DFT results

## Au2PtAg3 [C2, #5]
optB88-vdW results
remark: doubtful: it includes the strain energy of another functional's geometry
ΔHf: -0.04 eV atom⁻¹

## CsRbF2 [R-3m], (11-20) surface, 6.3 Å film
HSE06@PBE results
computed minimum direct band gap: 5.809 eV

## LaPt2GeSi [Pmm2]
r2SCAN results
density of electronic states g(E) within roughly 0.2 eV on either side of the Fermi level: 0.483 states/eV per atom

## Sn4CuAu3 [C2/m, #12], (100) surface plane, t_film = 10.8 Å
PW91 results
remark: doubtful: it includes the strain energy of another functional's geometry
surface energy σ: 0.94 J/m^2

## InS [R3m, #160], freestanding sheet, layer number N = 1
HSE06@PBE results
computed minimum direct band gap: 2.719 eV
measured: bulk InS (orthorhombic, Pnnm): smallest direct gap 2.58 eV (single crystal, 10 K, optical absorption)

## InGa3AlP5 [R3m]
PET-OMat-S (machine-learned potential) results
arithmetic mean of the Voigt and Reuss shear moduli: 43.73 GPa
Hill-averaged Young's modulus: 109.2 GPa
second-order elastic constant C11: 136.3 GPa
second-order elastic constant C12: 42.76 GPa
second-order elastic constant C13: 35.41 GPa
second-order elastic constant C33: 152.9 GPa

## MoSTe, freestanding sheet
HSE06@PBE results
computed band gap: 1.54 eV

## Nb, slab model of the (001) surface, thickness ≈ 10 Å, Ta substituted for the outermost Nb
PBEsol results
WF: 3.80 eV

## Sn2TiS3Se3 [P3m1, #156], neutral vacancy on the tin sublattice (site 1 of 2), 36-atom cell, chemical potentials of the pure elements
MACE-MPA-0 (machine-learned potential) results
remark: doubtful: it includes the strain energy of another functional's geometry
formation enthalpy: 2.72 eV

## ordered InP0.5Sb0.5 [Cm, #8]
PBEsol results
remark: doubtful: it includes the strain energy of another functional's geometry
ΔHf: -0.13 eV atom⁻¹

## ordered Zn0.5Cd0.5Ge0.5Si0.5O3 [R3, #146]
PBEsol results
mean electronic dielectric constant ε∞: 4.261
mean long-wavelength refractive index: 2.064
signed birefringence (nε − nω): 0.010

## ordered ZrSnS3.5Se0.5 [Cm, #8], neutral vacancy on the zirconium sublattice (next to 5 S and 1 Se), 24-atom cell, chemical potentials of the pure elements
LDA results
remark: doubtful: it includes the strain energy of another functional's geometry
formation enthalpy: 5.84 eV

## HfZrH4 [C2/m], (010) surface, 7.0 Å film
PBE results
density of electronic states g(E) within roughly 0.2 eV on either side of the Fermi level: 0.365 states/eV per atom

## ordered ScGeSbTe1.5Se2.5 [Pm, #6]
rev-vdW-DF2 results
remark: doubtful
density of electronic states g(E) within roughly 0.4 eV on either side of the Fermi level: 0.127 states/eV per atom

## orthorhombic RuB2, neutral vacancy on the boron sublattice, supercell of 24 atoms, under ruthenium-rich conditions
LAK results
remark: doubtful: it includes the strain energy of another functional's geometry
formation enthalpy: 0.66 eV

## CaGe2 [P-3m1]
PBE results
a: 4.071 Å
unit-cell parameter c: 4.954 Å
D_calc: 4.328 g cm⁻³
average distance from each atom to its closest neighbor: 2.735 Å
minimum atomic pair distance r_min: 2.574 Å